Simulation summary

compound & symmetry & case & functional & result & experiment \\
\hline
Cu$_3$GeO$_4$ & C2/m, #12 & temperature: 300 & r²SCAN+U & r2SCAN+U BTE 4ph share of heat-carrying phonon scattering at T = 300 K 11.9 %; MFP above which phonons contribute half of κ$_L$ at 300 K from the Boltzmann transport equation with r²SCAN+U 100.2 nm; Δκ$_{lat}$/κ$_{lat}$ on full isotopic enrichment of every element (r2SCAN+U, 300 K) 2.5 % & - \\
BaNi$_3$Ge$_2$(0001) surface & P6$_3$/mmc, #194 & NM calculation & r2SCAN meta-GGA & surface formation energy 0.96 J/m^2 & - \\
Zr$_6$NbS$_8$ & Fm$\bar{3}$m, #225 & - & r2SCAN meta-GGA & average volume per atom 18.5 A^3/atom & - \\
Rb$_4$Hf$_4$Ge$_3$O$_{16}$ & P1, #1 & gap: HSE06, wavelength: 420, thickness: 500 & r2SCAN meta-GGA & calculated E$_P$ at the smallest direct gap 0.32 eV & - \\
Mg$_5$Cu$_{12}$Al$_{12}$ & I$\bar{4}$3m, #217 & start: r²SCAN & G0W0@r²SCAN & hot-electron lifetime at 2 eV (G0W0) 14.0 fs; hot-electron inelastic mean free path at 2 eV calculated with G0W0 7.5 nm; inelastic lifetime τ of 2 eV holes in the G0W0 approximation 11.9 fs; inelastic mean free path (IMFP) of 2 eV holes from G₀W₀ 4.3 nm; hot-electron inelastic mean free path at 5 eV calculated with G0W0 1.9 nm & - \\
NbNi2Zn & Fm-3m & - & revTPSS & average volume per atom 12.8 A^3/atom & - \\
TlAsSe₂ & Cc & - & r²SCAN+rVV10 & average volume per atom 28.6 A^3/atom & TlAsSe2 (P21/c): volume 27.29 Å³/atom (293 K, diffraction) \\
Sr6Sn2NH & Fm-3m & temperature: 600, bands: hse06, carriers: holes, doping: 19 & phonons at Γ and the response to a field (r²SCAN) & zero-frequency dielectric constant ε(0) given to AMSET 30.1; effective polar phonon energy 19 meV & - \\
Li$_2$SiSb(100) surface & P4/mmm, #123 & - & r2SCAN meta-GGA & surface formation energy 0.38 J/m^2 & - \\
Lu$_3$BiMo$_2$O$_{12}$ & P$\bar{1}$, #2 & - & r²SCAN+U & a-axis lattice thermal conductivity κ$_{lat}$ at 300 K (r2SCAN+U, phonon BTE) 2.56 W m⁻¹ K⁻¹; κ$_{lat}$,b (300 K, BTE, r²SCAN+U) 3.43 W m⁻¹ K⁻¹; κ$_{ph}$ ∥ c (300 K, BTE, r2SCAN with Hubbard U) 1.67 W m⁻¹ K⁻¹; lattice thermal conductivity along the most conductive direction at 300 K (BTE, r2SCAN+U) 3.44 W m⁻¹ K⁻¹; MFP above which phonons contribute half of κ$_L$ at 300 K from the Boltzmann transport equation with r²SCAN+U 8.0 nm; average κ$_L$ at 300 K without isotope scattering (r2SCAN+U, phonon BTE) 2.53 W m⁻¹ K⁻¹ & - \\
LiCo$_2$B$_2$ & I4/mmm, #139 & - & r2SCAN meta-GGA & magnetic moment 0.00 Bohr magnetons per atom & - \\
stannite Cu$_2$HgSiTe$_4$ & I$\bar{4}$2m, #121 & - & HSEsol & calculated electronic band gap 0.87 eV & - \\
Li4Ni3Ti2O9 & C2/m & - & r2SCAN meta-GGA & modulus of rigidity 99 GPa; E 246 GPa & - \\
Mg$_2$SnSe$_4$ & Cmmm, #65 & - & r²SCAN+rVV10 & formation energy -1.03 eV per atom & - \\
Li$_3$SnGe$_2$ & Cmcm, #63 & compare: mixture & DFT (PBEsol) & PBEsol equilibrium volume 18.20 A^3/atom; PBEsol formation enthalpy ΔH$_f$ at 0 K -0.252 eV per atom & - \\
K2LiVSi2 & P-4m2 & - & LAK & average volume per atom 25.1 A^3/atom & - \\
Ag$_2$CdGeTe$_4$ & I$\bar{4}$2m, #121 & - & r2SCAN meta-GGA & formation energy -0.21 eV per atom & - \\
K$_2$Cu$_2$TiS$_4$ & P4$_2$/mcm, #132 & - & r²SCAN+rVV10 & bulk modulus K 41 GPa & - \\
MgHf$_3$N$_4$ & Pm$\bar{3}$m, #221 & spin-orbit: if heavy & the bands' velocities (r²SCAN, with PBEsol's spin-orbit correction) & unscreened free-carrier plasma energy (r2SCAN meta-GGA, any SOC correction included) 6.68 eV & - \\
Al4GeO8 & P42/nnm & - & HSE06 hybrid DFT & calculated electronic band gap 5.79 eV & - \\
TlSbO$_3$ & P6$_3$22, #182 & - & r²SCAN+rVV10 & highest directional κ$_L$ at 300 K (r2SCAN+vdW) 4.6 W m⁻¹ K⁻¹ & - \\
KTaO$_2$F(10$\bar{1}$0) surface & P3$_1$21, #152 & - & r2SCAN meta-GGA & surface formation energy 0.72 J/m^2 & - \\
Na$_2$YO$_2$F & P$\bar{3}$m1, #164 & - & evGW0 from r²SCAN & E$_g$^dir (evGW₀) 7.43 eV & - \\
K$_7$GaAs$_2$ & C2/m, #12 & - & r2SCAN meta-GGA & average volume per atom 53.4 A^3/atom & - \\